When TiMoSi4 (space group F222) (+3% uniaxial strain along [001]) is calculated with DFT (PBE), the density of states within about 0.2 eV of the Fermi level is 0.377 states/eV per atom, the energy relative to the unstrained cell is 11.18 meV/atom and the uniaxial stress, positive in tension is 8.297 GPa.

We ran DFT (PBEsol) on LaTe (space group Fm-3m) (on the lattice of LaSe) and found that its density of states within about 0.2 eV of the Fermi level is 0.548 states/eV per atom, its mean Fermi velocity is 7.821 10⁵ m/s, its elastic constant C11 is 334.9 GPa, its elastic constant C12 is 24.72 GPa and its elastic constant C44 is -1.15 GPa.

When monoclinic CdSbTe₃ (space group C2/m) is calculated with r2SCAN+rVV10 (remark: doubtful), the density of states within about 0.2 eV of the Fermi level is 0.066 states/eV per atom.

When alpha-Fe is calculated with r2SCAN meta-GGA, the density of states within about 0.2 eV of the Fermi level is 0.749 states/eV per atom, the mean Fermi velocity is 4.411 10⁵ m/s, the spin polarisation near the Fermi level is -67.58 %, the shear modulus (Hill average) is 66.24 GPa, the Young's modulus (Hill average) is 177.0 GPa and the elastic constant C11 is 228.1 GPa. Experiment gives it a shear modulus of 82 GPa (α bcc), a Young's modulus of 200 GPa (α) and a C11 of 241 GPa (α, 298 K).

When orthorhombic ZrVW (space group Imma) is calculated with DFT-LDA, the density of states within about 0.2 eV of the Fermi level is 1.079 states/eV per atom.

When FePt (space group Pm-3m) is calculated with AM05 (remark: not the ground state), the density of states within about 0.2 eV of the Fermi level is 1.497 states/eV per atom, the mean Fermi velocity is 3.006 10⁵ m/s, the spin polarisation near the Fermi level is -82.10 % and the largest spin moment on one atom is 2.991 μB. Measurements on FePt (P4/mmm) find an ordered moment of 2.8 μB (for Fe).

We ran LDA+U on Cu2SnSiO4 (space group Cm) and found that its density of states within about 0.2 eV of the Fermi level is 0.376 states/eV per atom.

When rhombohedral LiNiOS (space group R3m) (pressurized to 8 GPa) is calculated with r2SCAN meta-GGA, the density of states within about 0.2 eV of the Fermi level is 0.532 states/eV per atom and the mean Fermi velocity is 2.850 10⁵ m/s.

When rhombohedral Ti₄CN₃ (space group R-3m) (biaxially strained by -4.5% in the (0001) plane) is calculated with r2SCAN meta-GGA, the density of states within about 0.2 eV of the Fermi level is 0.331 states/eV per atom.

When AlIn (space group P4/mmm) is calculated with DFT (PBEsol), the density of states within about 0.2 eV of the Fermi level is 0.419 states/eV per atom and the mean Fermi velocity is 14.69 10⁵ m/s.

We ran DFT (PBE) on orthorhombic Zr₂VW₃ (space group Cmmm) (same cell size and shape as Ta₂VW₃) and found that its density of states within about 0.2 eV of the Fermi level is 1.010 states/eV per atom.

We ran DFT (PBEsol) on α-Zr and found that its density of states within about 0.2 eV of the Fermi level is 1.021 states/eV per atom, its mean Fermi velocity is 3.342 10⁵ m/s, its Drude plasma energy (mean over directions) is 4.139 eV, its Drude plasma energy (in the basal plane) is 3.954 eV, its Drude plasma energy (along c) is 4.487 eV and its resistivity times mean free path, ρλ (mean over directions) is 12.52 10⁻¹⁶ Ω m².